Simulation summary

## (110)-oriented Al2CaC2 surface (space group P2/m, no. 10), 10.0 Å thick film
DFT-PBE results
surface formation energy: 0.4 J/m^2

## ordered PtGe0.5Si0.5 (space group Pmc21, no. 26)
DFT-PBEsol results
electronic density of states near the Fermi level (within about 0.4 eV): 0.262 states/eV per atom

## 4H-CdI2
r2SCAN+rVV10 results
theoretical band gap: 2.6 eV
lab value: band gap 3.47 eV (an indirect gap, at an unstated temperature, from the absorption edge)

## Mg3SeTe2 (space group I-4m2, no. 119), substitutional Mn on the Mg site (next to 2 Se and 2 Te), x_Mn = 16.7%
DFT-PBEsol results
net magnetic moment of the simulation cell (spin only): 5 μB
maximum site-projected spin moment: 4.205 μB

## MoSeTe (space group P-6m2, no. 187), substitutional Cl on the Se site, sublattice concentration 1/8
PBE+D3(BJ) results
remark: doubtful
ΔE_sub: 0.7 eV

## Ni2Pt3Fe (space group P4/mmm, no. 123)
DFT (r2SCAN) results
magnetization M: 1.0 Bohr magnetons per atom

## Cd3ZnTe2Se2 (space group Cmm2)
DFT-PBEsol results
formation energy: -0.5 eV per atom

## Ga2AsCl (space group Pmn21), (010) surface, 8.4 Å film
r2SCAN+D3(BJ) results
remark: doubtful: the cell's symmetry or starting geometry may have kept it from a lower structure
electronic density of states near the Fermi level (within about 0.2 eV): 0.092 states/eV per atom

## phenacite-type Ge3N4, neutral N vacancy (site 2 of 2), supercell of 28 atoms
DFT (LDA) results
remark: doubtful
net magnetic moment of the simulation cell (spin only): 0.358 μB
maximum site-projected spin moment: 0.028 μB

## (11-20)-oriented ordered FeSe0.5Te0.5 surface (space group P-6m2, no. 187), 8.0 Å thick film
WC results
magnetization M: 1.5 Bohr magnetons per atom

## WC-type ZrS (space group P-6m2, no. 187)
PET-OMat-S (machine-learned potential) results
formation energy: -1.6 eV per atom

## Cu3Al (space group Pmmn), (100) surface, 6.4 Å film
DFT (LDA) results
remark: doubtful: it includes the strain energy of another functional's geometry
surface formation energy: 1.7 J/m^2

## (010)-oriented Sr2Si surface (space group Pnma, no. 62), 10.2 Å thick film
RPBE results
ionisation energy: 1.5 eV

## 3R-NbS2, two-dimensional crystal, 5 layers thick
r2SCAN+D3(BJ) results
theoretical band gap: 0.0 eV
lab value: bulk NbS2 (phase not stated): band gap 0 eV (a metal, no gap)

## WMo2Ni2 (space group C2/m)
DFT-PBE results
formation energy: 0.1 eV per atom

## B4N3P (space group Cm, no. 8)
DFT (r2SCAN) results
a-axis length: 9.090 Å
length of lattice vector b: 2.728 Å
c-axis lattice parameter: 4.779 Å
D_calc: 3.310 g/cc
mean nearest-neighbour (NN) spacing: 1.623 Å
angle β between the conventional lattice vectors a and c: 100.3 degrees

## KLiTe (space group P4/nmm)
HSEsol results
theoretical maximum bandgap in the neighbourhood of the Fermi energy: 3.272 eV
theoretical E_gap (HOMO-LUMO): 3.272 eV

## CuCrS2 (space group R3m), (11-20) surface, 5.2 Å film
DFT (LDA) results
vacuum work function: 5.0 eV

## Bi5Si3 (space group Pm-3m)
DFT (r2SCAN) results
remark: doubtful
electronic density of states near the Fermi level (within about 0.4 eV): 0.466 states/eV per atom

## ordered LiTa0.5Nb0.5O3 (space group R3, no. 146), neutral Li vacancy (site 2 of 2), supercell of 40 atoms
DFT-PBE results
net magnetic moment of the simulation cell (spin only): 0.997 μB
maximum site-projected spin moment: 0.079 μB

## Sn4SeTe3 (space group C2/m)
DFT (r2SCAN) results
theoretical E_gap (HOMO-LUMO): 0.000 eV

## (100)-oriented SiC surface (space group Pmma, no. 51), 6.0 Å thick film
DFT (r2SCAN) results
electronic density of states near the Fermi level (within about 0.2 eV): 0.184 states/eV per atom

## (11-20)-oriented Ge3C surface (space group P3m1, no. 156), 5.5 Å thick film
DFT-PBE results
mean nearest-neighbour (NN) spacing: 2.050 Å
film thickness measured between the outermost atomic centers: 4.806 Å
shortest interatomic contact: 1.558 Å

## (11-20)-oriented ordered Ga0.5Al0.5N surface (space group P3m1, no. 156), 9.4 Å thick film
DFT-PBEsol results
remark: doubtful: it includes the strain energy of another functional's geometry
surface formation energy: 2.2 J/m^2